Calculated properties

crystal & space group & case & method & result & expt. \\
\hline
wolframite-type nickel tungstate & - & no spin & PBEsol & a 4.481 angstrom; cell length b 5.548 angstrom; unit-cell parameter c 4.901 angstrom; density 8.356 g/cm3; mean nearest-neighbour (NN) spacing 1.893 angstrom & NiWO4 (P2/c): a = 4.599, b = 5.661, c = 4.907 Å (powder, on the paper's own axes) \\
Bi2GeS2Te2 & I-4m2 & at 2 GPa & r2SCAN & a 5.832 angstrom; unit-cell parameter c 11.85 angstrom; density 6.676 g/cm3; mean nearest-neighbour (NN) spacing 2.854 angstrom; shortest bond length from S to its first coordination sphere 2.828 angstrom; longest center-to-vertex distance in the S coordination polyhedron 2.919 angstrom & - \\
Cd5S4Te & R3m & - & PBEsol & a 4.210 angstrom; unit-cell parameter c 51.80 angstrom; density 5.123 g/cm3; mean nearest-neighbour (NN) spacing 2.549 angstrom; shortest bond length from Te to its first coordination sphere 2.735 angstrom; longest center-to-vertex distance in the Te coordination polyhedron 2.803 angstrom & - \\
Hg2SSe & P-4m2 & - & PBEsol & a 4.253 angstrom; unit-cell parameter c 6.021 angstrom; density 7.809 g/cm3; mean nearest-neighbour (NN) spacing 2.585 angstrom; shortest bond length from Se to its first coordination sphere 2.649 angstrom; longest center-to-vertex distance in the Se coordination polyhedron 2.649 angstrom & - \\
C3Nb2W & P-3m1 & -2% biaxial strain in the (0001) plane & PBE & a 3.082 angstrom; unit-cell parameter c 7.830 angstrom; density 10.46 g/cm3; mean nearest-neighbour (NN) spacing 2.194 angstrom; shortest bond length from W to its first coordination sphere 2.180 angstrom; longest center-to-vertex distance in the W coordination polyhedron 2.180 angstrom & - \\
AgW4 & Fmmm & -1.2% biaxial strain in the (001) plane & PBE & a 3.142 angstrom; cell length b 4.420 angstrom; unit-cell parameter c 23.33 angstrom; density 17.29 g/cm3; mean nearest-neighbour (NN) spacing 2.711 angstrom; shortest bond length from Ag to its first coordination sphere 2.711 angstrom & - \\
CuPt-ordered AsGa2P & R3m & - & PBE & a 3.977 angstrom; unit-cell parameter c 19.49 angstrom; density 4.578 g/cm3; mean nearest-neighbour (NN) spacing 2.411 angstrom & - \\
BaNCSCl & P21/m & -1.5% uniaxial strain along [010] & PBE & a 5.897 angstrom; cell length b 4.577 angstrom; unit-cell parameter c 9.076 angstrom; density 3.165 g/cm3; mean nearest-neighbour (NN) spacing 2.004 angstrom; shortest bond length from Ba to its first coordination sphere 2.855 angstrom & BaNCSCl (P21/m): a = 5.886, b = 4.658, c = 8.644 Å (single crystal, single-crystal X-ray diffraction, on the paper's own axes) \\
AlIn2Sb3 & P3m1 & - & PBEsol & a 4.527 angstrom; unit-cell parameter c 11.08 angstrom; density 5.254 g/cm3; mean nearest-neighbour (NN) spacing 2.741 angstrom & - \\
PbSe3Sn2 & P-3m1 & -3% uniaxial strain along [0001] & PBEsol & a 4.283 angstrom; unit-cell parameter c 10.10 angstrom; density 7.055 g/cm3; mean nearest-neighbour (NN) spacing 2.981 angstrom; shortest bond length from Se to its first coordination sphere 2.970 angstrom; longest center-to-vertex distance in the Se coordination polyhedron 3.033 angstrom & - \\
KScPb2O6 & Amm2 & at 10 GPa & r2SCAN & a 8.266 angstrom; cell length b 5.759 angstrom; unit-cell parameter c 5.895 angstrom; density 7.034 g/cm3; mean nearest-neighbour (NN) spacing 2.127 angstrom; average nearest-neighbor distance at the 6-coordinate Pb site 2.105 angstrom & - \\
GeN4Si2 & Cc & -2.25% biaxial strain in the (001) plane & PBEsol & a 6.391 angstrom; cell length b 9.122 angstrom; unit-cell parameter c 5.695 angstrom; density 4.459 g/cm3; mean nearest-neighbour (NN) spacing 1.737 angstrom; shortest bond length from Ge to its first coordination sphere 1.803 angstrom & - \\
GaN2Sc & P3m1 & +1.5% biaxial strain in the (11-20) plane & PBEsol & a 3.386 angstrom; unit-cell parameter c 5.313 angstrom; density 4.555 g/cm3; mean nearest-neighbour (NN) spacing 1.992 angstrom; shortest bond length from Ga to its first coordination sphere 1.955 angstrom; longest center-to-vertex distance in the Ga coordination polyhedron 2.037 angstrom & - \\
Ga2Mn3N2V3 & P-4m2 & -1% biaxial strain in the (110) plane & PBE & a 3.876 angstrom; unit-cell parameter c 7.649 angstrom; density 7.012 g/cm3; mean nearest-neighbour (NN) spacing 2.071 angstrom; shortest bond length from Ga to its first coordination sphere 2.658 angstrom; longest center-to-vertex distance in the Ga coordination polyhedron 2.788 angstrom & - \\
La2Zr2O7 & Fd-3m & +0.5% uniaxial strain along [111] & PBEsol & a 10.75 angstrom; density 6.125 g/cm3; mean nearest-neighbour (NN) spacing 2.159 angstrom; shortest bond length from La to its first coordination sphere 2.325 angstrom; longest center-to-vertex distance in the La coordination polyhedron 2.623 angstrom; strain averaged over the two transverse directions -0.136 % & unstrained La2Zr2O7 (Fd-3m): a = 10.793 Å (298 K); unstrained La2Zr2O7 (pyrochlore, Fd-3m): density = 6.07 g/cm³ (single crystal, X-ray density, X-ray diffraction) \\
SrPbZrTiO6 & F-43m & - & PBE & a 8.126 angstrom; density 6.559 g/cm3; mean nearest-neighbour (NN) spacing 2.165 angstrom; shortest bond length from Zr to its first coordination sphere 2.090 angstrom; longest center-to-vertex distance in the Zr coordination polyhedron 2.090 angstrom & - \\